Computed values

Within DFT-r2SCAN, ZrIBr (P31m) is found to have a crystal density of 5.19 g cm⁻³, an E_hull (compound itself excluded from the hull) of 74 meV atom⁻¹ and an atomization energy per atom of 3.96 eV atom⁻¹. MoRu7 (P-6m2) was studied in isotropic Eliashberg theory in r2SCAN, where its superconducting critical temperature Tc (isotropic Migdal–Eliashberg, r2SCAN) equals 2.6 K. Al2MnGe2 (P-3m1) was studied in DFT-r2SCAN, where its volume equals 18.8 A^3/atom. Ru3TiB2 (P-62m) was studied in DFT-r2SCAN (remark: the magnetic order is undecided), where its maximum on-site magnetic moment equals 0.36 μ_B, its net magnetization equals 0.04 T, its magnitude of the spin polarisation P at the Fermi energy equals 3 % and its ferromagnetic stabilization energy relative to the lowest competing magnetic order equals -4 meV per magnetic atom. The (112) surface of CaSiO3 (I4/mcm) was studied in DFT-r2SCAN (remark: perhaps lowered by a distortion), where its surface energy per unit area equals 1.07 J/m^2. Within DFT-r2SCAN, NbRh3Bi12 (R-3) is found to have a bulk modulus K of 72 GPa. Ga3ZnCo3 (Pnma) was studied in DFT-r2SCAN, where its volume equals 12.4 A^3/atom. Within r2SCAN+U, RuZn3O5 (Pmma) is found to have a volume of 11.2 A^3/atom. Within DFT-r2SCAN, CdK3CsAsP (R3m) is found to have a crystal density of 2.77 g cm⁻³, an E_hull (compound itself excluded from the hull) of 16 meV atom⁻¹ and an atomization energy per atom of 2.01 eV atom⁻¹. Within DFT-r2SCAN, Ni3Sm5C (Cmcm) is found to have an E_f of -0.26 eV atom⁻¹. Within DFT-r2SCAN, MoWB (P4/mbm) is found to have a bulk modulus K of 324 GPa. Within r2SCAN+rVV10, P4S10 (R3c) is found to have a shear modulus of 4 GPa and a modulus of elasticity in tension of 10 GPa. Within r2SCAN+rVV10, Zn2OTe (P1) is found to have an E_f of -1.05 eV atom⁻¹. Ta2O2N (P1) was studied in DFT-r2SCAN, where its total magnetic moment per atom equals 0.00 μB per atom. The (20-1) surface of Cu6B12O25 (C2) was studied in DFT-r2SCAN, where its surface energy per unit area equals 0.95 J/m^2. As measured, MnLiAs (P4/nmm) has a volume of 18.72 Å³/atom (diffraction). MnLiAs (P4/nmm) was studied in r2SCAN+rVV10, where its volume equals 17.9 A^3/atom. Within DFT-r2SCAN, Ru5Ta3 (C2/m) (no spin) is found to have an E_f of -0.32 eV atom⁻¹. Within r2SCAN+rVV10, IrSe2 (Pnnm) is found to have an E_f of -0.31 eV atom⁻¹. Within DFT-r2SCAN, Ta4Mn5CoAl2 (Amm2) is found to have a total magnetic moment per atom of 0.26 μB per atom. Within DFT-r2SCAN, CdHf3B4 (P3m1) is found to have a shear modulus of 115.8 GPa and a modulus of elasticity in tension of 283 GPa. HfSn2O6 (P21/c) was studied in r2SCAN+rVV10, where its theoretical minimum vertical gap between the valence and conduction bands equals 2.65 eV. Within r2SCAN+U, TiCrGd2O6 (P2_1/c) is found to have a volume of 11.6 A^3/atom. Within PBEsol+DMFT at 600 K with a fixed double counting, paramagnetic, VMo2S4 (C2/m) (double counting: fixed, kelvin: 600) is found to have an Eg (DMFT, paramagnetic) of 0.0 eV, a DMFT persistent local moment of 2.60 μ_B and an instantaneous on-site magnetic moment m_inst (DMFT) of 2.87 μ_B. Within DFT-r2SCAN, FeCuYBaO5 (P4mm) is found to have a maximum on-site magnetic moment of 3.56 μ_B, a net magnetization of 0.00 T and a ferromagnetic stabilization energy relative to the lowest competing magnetic order of -153 meV per magnetic atom.